[PET-OMat-S (machine-learned potential)] As3BGa2 in P3m1: cell volume per atom = 20.4 Å3/atom
[PET-OMat-S+D3(BJ) (machine-learned potential)] 2H-Se2W in P6_3/mmc: cell volume per atom = 20.0 Å3/atom [measured: volume 20.15 Å³/atom (diffraction)]
[MACE-MPA-0+D3(BJ) (machine-learned potential)] Cd2GaNaSSe3 in Cm: cell volume per atom = 26.5 Å3/atom
[r2SCAN+rVV10] HfNbTe6Zr in P3m1: cell volume per atom = 29.5 Å3/atom
[vdW-DF2] BiBrCa3Cl2 in P4/mmm: cell volume per atom = 33.4 Å3/atom
[PET-OMAD-S (machine-learned potential)] Na4AuBr2Cl in P2/m: cell volume per atom = 25.2 Å3/atom
[vdW-DF2] AsB2P in I-42d: cell volume per atom = 13.4 Å3/atom
[HSE06 hybrid DFT] AsFLaPt in P4/nmm: cell volume per atom = 17.9 Å3/atom
[r2SCAN meta-GGA] NbRuTa in I4mm: cell volume per atom = 16.5 Å3/atom
[r2SCAN+SOC] BiNY2 in P4/nmm, +2% biaxial strain in the (110) plane: cell volume per atom = 24.2 Å3/atom
[r2SCAN+rVV10] AsBiSe3 in R3m, at 2 GPa: cell volume per atom = 24.8 Å3/atom
[WC] KMg4Sr in F-43m: cell volume per atom = 31.5 Å3/atom
[r2SCAN meta-GGA] CsI3Pb in I4/mcm: cell volume per atom = 49.4 Å3/atom [measured: CsI3Pb (Pnma): volume 44.51 Å³/atom (295 K, diffraction)]
[PBEsol+U] Ag2AuO6Pd3 in P2/m: cell volume per atom = 13.4 Å3/atom
[r2SCAN meta-GGA] AlAs2In2N in Cm: cell volume per atom = 21.5 Å3/atom
[MACE-MPA-0 (machine-learned potential)] CuLa2Ni in Amm2: cell volume per atom = 24.1 Å3/atom
[r2SCAN+D3(BJ)] 3R-Se2Ta, at 6 GPa: cell volume per atom = 20.0 Å3/atom [measured: Se2Ta (P63/mmc) at ambient pressure: volume 21.67 Å³/atom (diffraction)]
[PET-OMAD-S (machine-learned potential)] CLaMo2Si2 in P4/mmm, +1.6% uniaxial strain along [110]: cell volume per atom = 16.1 Å3/atom
[MACE-MPA-0+D3(BJ) (machine-learned potential)] Sb3AsS2Se4 in Cm: cell volume per atom = 24.5 Å3/atom
[r2SCAN meta-GGA] Hf2N2S in Immm: cell volume per atom = 16.4 Å3/atom
[DFT-LDA] As2B3InSb2 in Cm: cell volume per atom = 18.4 Å3/atom
[EAM (force field)] AlMo5 in Cmmm: cell volume per atom = 15.9 Å3/atom
[r2SCAN+D3(BJ)] In3AlS6 in Cm, at 6 GPa: cell volume per atom = 20.1 Å3/atom
[rev-vdW-DF2] cinnabar-type HgTe: cell volume per atom = 32.0 Å3/atom [measured: HgTe (F-43m): volume 34.01 Å³/atom (diffraction)]
[N12] Ag2AuCa3Pt3Sr3 in C2, -1.2% biaxial strain in the (100) plane: cell volume per atom = 25.4 Å3/atom
[DFT (PBEsol)] ZrVRu2 in P4/mmm: cell volume per atom = 15.0 Å3/atom
[HSE06 hybrid DFT] BCuHgTe4Zn in I-4: cell volume per atom = 26.4 Å3/atom
[r2SCAN meta-GGA] NbZr in P4/nmm: cell volume per atom = 20.6 Å3/atom
[HSEsol] MoNb2Ru9 in P-3m1: cell volume per atom = 13.8 Å3/atom
[HSE06 hybrid DFT] Mn2CrSn in F-43m: cell volume per atom = 19.0 Å3/atom
[PET-OMat-S (machine-learned potential)] wurtzite InN in P6_3mc, +1.5% uniaxial strain along [1-100]: cell volume per atom = 16.2 Å3/atom [measured: unstrained InN (P63mc): volume 15.39 Å³/atom (diffraction)]
[SCAN] LaO6PbSb in P312, +1% biaxial strain in the (11-20) plane: cell volume per atom = 15.0 Å3/atom